r2SCAN+rVV10 predicts that orthorhombic Al1 Sb3 Zn3 [Pmn21] has an atomic volume of 25.5 Å³ per atom.

r²SCAN gives trigonal N1 Sc7 [P-3m1] (remark: the magnetic order is undecided) a net spin moment of 0.50 Bohr magnetons per atom.

r2SCAN+rVV10 predicts that orthorhombic CoTe2 [Pnnm] has an atomic volume of 22.0 Å³ per atom. Experiment gives it a volume of 21.60 Å³/atom (diffraction).

r²SCAN gives Ag2SiO3 [P212121] (no spin) an atomic volume of 13.4 Å³ per atom. In experiments on Ag2SiO3 (P212121), the volume is 13.35 Å³/atom (diffraction).

r2SCAN+rVV10 predicts that SnMoN [P-1] has a mass density of 6.59 g/cm3, a formation energy with respect to competing phases of 91 meV per atom, a cohesive energy Ec of 5.07 eV atom⁻¹ and a total density of states (TDOS) at EF of 0.28 per eV per atom.

HSE06 predicts that NbTcO4 [I41md] has a calculated smallest valence-to-conduction band separation at the same k-point of 2.05 eV.

PBEsol+DMFT at 600 K with a fixed double counting, paramagnetic predicts that cubic Cd1 S4 Ti2 [Fd-3m] (double counting: fixed, bands: pbesol, kelvin: 600) has an Eg (DMFT, paramagnetic) of 0.0 eV, an effective mass enhancement from dynamical mean-field theory of 1.80, a DMFT electronic specific heat coefficient per formula unit of 32.8 mJ/(mol K²), a largest PM-state long-lived site magnetic moment along one axis calculated with DMFT of 0.62 μB and a max. local √⟨m_z²⟩ (DMFT) of 1.54 μB.

r2SCAN+rVV10 predicts that CrNbRuSe6 [Cm] has an atomic volume of 20.9 Å³ per atom.

r2SCAN+U gives trigonal H4 O9 Si2 V3 [P31m] a calculated smallest valence-to-conduction band separation at the same k-point of 1.15 eV.

PBEsol gives monoclinic B2 Mo1 Tc2 [C2/m] a compression modulus of 329 GPa.

r²SCAN predicts that the (01-12) surface of B3O3N [R32] has an E_vac − E_VBM of 6.61 eV.

r2SCAN+U predicts that orthorhombic O6 Ti2 W1 [Pbcn] has a largest atom-resolved magnetic moment of 0.85 μB, a magnetization of 0.00 T and a ferromagnetic stabilization energy relative to the lowest competing magnetic order of -78 meV per magnetic atom.

HSEsol gives Rb3MgInSn3 [P212121] an atomic volume of 40.8 Å³ per atom.

r²SCAN predicts that orthorhombic ordered Cs0.75Li0.25Ge (001) [Pnma] has an E_vac − E_VBM of 1.81 eV.

r2SCAN+rVV10 gives monoclinic F2 O1 Pt1 [C2/m] a calculated smallest valence-to-conduction band separation at the same k-point of 1.22 eV.

the learned potential PET-OMATPES, at its own relaxed structure and not DFT's predicts that orthorhombic As1 Co1 Sn1 [Pmn21] has a V0 (MLIP-relaxed structure) of 17.60 Å³ per atom, a ML-potential energy of formation for structures optimised with the same potential of -0.097 eV atom⁻¹ and a ΔE_MLIP vs. competing phases (all phases MLIP-relaxed) of 56 meV per atom.

r²SCAN predicts that InTi3N5 [P-1] has a net spin moment of 0.00 Bohr magnetons per atom.

r2SCAN+rVV10 predicts that monoclinic I2 Te2 Th1 (001) [C2/m] has a surface energy γ of 0.12 J/m2.

r²SCAN predicts that hexagonal B1 N2 V1 (10-10) [P63mc] has a surface energy γ of 1.49 J/m2.

r²SCAN gives GdCu3O3 [R-3c] an atomic volume of 14.4 Å³ per atom.

r²SCAN predicts that hexagonal Hf1 Mo3 O6 [P63/mcm] has a mass density of 8.26 g/cm3, a formation energy with respect to competing phases of 422 meV per atom, a cohesive energy Ec of 6.01 eV atom⁻¹ and a total density of states (TDOS) at EF of 0.36 per eV per atom.

r²SCAN gives trigonal F6 K1 Na1 Si1 [P321] a net spin moment of 0.00 Bohr magnetons per atom.

r2SCAN+U+rVV10 predicts that orthorhombic F4 Mo1 [Fdd2] has a largest atom-resolved magnetic moment of 0.99 μB, a magnetization of 0.00 T and a ferromagnetic stabilization energy relative to the lowest competing magnetic order of -18 meV per magnetic atom.

r²SCAN predicts that cubic Li3 N2 Ti1 [Ia-3] has a calculated band gap of 0.00 eV.